Calculated properties

When W₂NbCN₂ in Pm is calculated with MACE-MPA-0 (machine-learned potential), the lowest Γ-point phonon frequency excluding acoustic modes (imaginary reported as negative) is 68.93 cm^-1. When Hg3PO4Br in P213 is calculated with SevenNet-0+D3(BJ) (machine-learned potential), the bulk modulus B_0 is 36 GPa. We ran PW91 on Ag₂YAuCl₆ in Fm3̄m (remark: doubtful) and found that its density of states within about 0.2 eV of the Fermi energy is 0.178 states/eV per atom. As measured, Mg0.4Zn0.6O (alloy, wurtzite, P63mc) has an optical gap of 4.35 eV (film, 298 K, approximate, excitonic absorption edge, barrier layers, optical transmittance). We ran DFT (r2SCAN) on ordered Mg₀.₄Zn₀.₆O in Cm and found that its calculated smallest direct gap is 2.091 eV. We ran DFT (r2SCAN) on Fe₂Pt₃Co₃ in P4mm (remark: doubtful: it includes the strain energy of another functional's geometry) and found that its enthalpy of formation is -0.17 eV per atom. In experiments on NaAgO (I-4m2), the volume is 17.37 Å³/atom (diffraction). We ran SevenNet-l3i5 (machine-learned potential) on NaAgO in P4/nmm and found that its average volume per atom is 15.3 Å^3/atom. As measured, SrZrO3 (Pnma) at ambient pressure has a volume of 13.79 Å³/atom (diffraction). We ran rigid-ion Morse (force field) on SrZrO3 in P4mm (at 5 GPa) (remark: doubtful) and found that its average volume per atom is 14.0 Å^3/atom. We ran DFT (PBEsol) on Li₂H in P3̄m1 and found that its average volume per atom is 11.5 Å^3/atom. We ran RPBE on Cd₃TeO₆ in P2₁/c (+3% (010) biaxial strain) and found that its calculated smallest direct gap is 0.542 eV. We ran PBE+SOC on ordered ScAl₀.₅Ga₀.₅As₂ in P4/mmm and found that its density of states within about 0.2 eV of the Fermi energy is 0.332 states/eV per atom. When CsAsCl₄ in Cmmm is calculated with DFT (PBEsol), the average volume per atom is 34.0 Å^3/atom. We ran DFT (r2SCAN) on KTiOTe in Pmm2 and found that its magnetization M is 0.26 μ_B/atom. We ran DFT-LDA on ScCo₄Al₈ in I4/mmm (+1.6% (110) biaxial strain) and found that its density of states within about 0.4 eV of the Fermi energy is 0.657 states/eV per atom. We ran mBJ on TiYSc₂O₆ in R32 and found that its magnetization M is 0.10 μ_B/atom. We ran PET-OMat-S (machine-learned potential) on Ru₁₁Pt in Pmm2 (+1.5% axial strain along [100] at fixed cross-section) and found that its strain energy is 4.829 meV/atom and its uniaxial stress (tension positive) is 7.212 GPa. When AlB₂N₃ in Cmc2₁ is calculated with DFT (r2SCAN), the conduction-band effective mass is 0.84 m_e.